Computed values

With HSE06, we obtain for ScBi15O24 (Pm) a calculated electronic band gap of 2.53 eV.
Experiment gives RbAuI3 (C2/m) a volume of 40.85 Å³/atom (295 K, diffraction). With r²SCAN+rVV10, we obtain for RbAuI3 (C2/m) a cell volume per atom of 39.7 Å3/atom.
With PBEsol, we obtain for IrHf15Ge16 (Cm) a mass per unit volume of 11.75 g cm⁻³, an energy relative to competing phases of 83 meV/atom and a N(E_F) of 0.35 per eV per atom.
With r²SCAN+rVV10, we obtain for a (001)-oriented surface of Bi5InHg2 (Cm) a surface energy of 0.43 J m⁻².
With r²SCAN, we obtain for the P(i) defect in V3Ti2C4 (C2/m) a binding energy of a single interstitial P atom of -1.00 eV, a relaxation volume of one P interstitial of 14.5 Å^3 and a M_tot(host cell + one P atom) − M_tot(host cell) of 0.00 μB.
With r²SCAN, we obtain for the (011) surface of CaMg15Te8S8 (C2) a surface energy of 0.48 J m⁻².
With r²SCAN, we obtain for a (010)-oriented surface of CrB-type YGe (Cmcm) (remark: on (010), next to Ge and Y) a N2 dissociation barrier relative to the adsorbed molecule at the r2SCAN level of 1.94 eV, a r2SCAN N2(g) dissociative chemisorption barrier of 1.10 eV, a final-state energy for N2 dissociation onto adjacent sites (r2SCAN) of -0.97 eV and a transition-state energy E_TS for dissociative adsorption of N2 (r²SCAN) of 1.100 eV.
With revTPSS, we obtain for delta-titanium nitride a magnetic moment per atom of 0.00 μ_B/atom.
Calculations on InWTi2 (Fm-3m) with r²SCAN+rVV10 yield a mass per unit volume of 9.66 g cm⁻³, an energy relative to competing phases of 104 meV/atom, a cohesive energy E_c of 5.34 eV per atom and a N(E_F) of 0.70 per eV per atom.
Calculations on the (0001) surface of Zr5CuPb3 (P63/mcm) with r²SCAN yield a surface energy of 1.44 J m⁻².
With r²SCAN0, we obtain for Ba3Mg8VP8O32 (P-3) an enthalpy of formation of -2.97 eV per atom.
Calculations on the (010) surface of C6I6 (P21/c) with r²SCAN (remark: on (010), next to C and I) yield a final-state energy for H2 dissociation onto adjacent sites (r2SCAN) of -1.27 eV.
With r²SCAN, we obtain for perovskite bismuth indate (Pna21) (remark: with spin-orbit coupling) an energy relative to competing phases of 33 meV/atom.
Calculations on PdHfGe (Pnma) with r²SCAN yield a mass per unit volume of 11.81 g cm⁻³, an energy relative to competing phases of -127 meV/atom, a cohesive energy E_c of 5.64 eV per atom and a N(E_F) of 0.05 per eV per atom.
With B3LYP, we obtain for Cu7NaP8N16 (I-4) an enthalpy of formation of -0.19 eV per atom.
Calculations on BeCdSe2 (I-42d) with r²SCAN yield a mass per unit volume of 5.23 g cm⁻³, an energy relative to competing phases of 28 meV/atom and a cohesive energy E_c of 3.31 eV per atom.
With r²SCAN, we obtain for PrCuAl2 (R-3m) an enthalpy of formation of -0.46 eV per atom.
Calculations on a (01-12)-oriented surface of GaCoMn (P-3m1) with r²SCAN yield a surface energy of 1.59 J m⁻².
When AlSc3N (Pm-3m) is measured, the Young's modulus is 249 GPa (cubic). Calculations on inverse perovskite AlSc3N with r²SCAN yield a shear modulus of 94 GPa and a modulus of elasticity in tension of 222 GPa.
Calculations on Hf2Co2Zn (Immm) with r²SCAN yield a shear modulus of 59 GPa and a modulus of elasticity in tension of 157 GPa.
Calculations on a (0001)-oriented surface of ZnCoSb2 (P-3m1) (no spin) with r²SCAN yield a surface energy of 0.84 J m⁻².
With r²SCAN+U, we obtain for denningite-type MnTe2O5 a shear modulus of 28 GPa and a modulus of elasticity in tension of 72 GPa.
With HSE06, we obtain for Zn2SeS (I-42d) a calculated electronic band gap of 2.84 eV.
Calculations on Nb2Ba2O7 (C2/m) with r²SCAN yield a mass per unit volume of 4.23 g cm⁻³, an energy relative to competing phases of 105 meV/atom and a cohesive energy E_c of 6.43 eV per atom.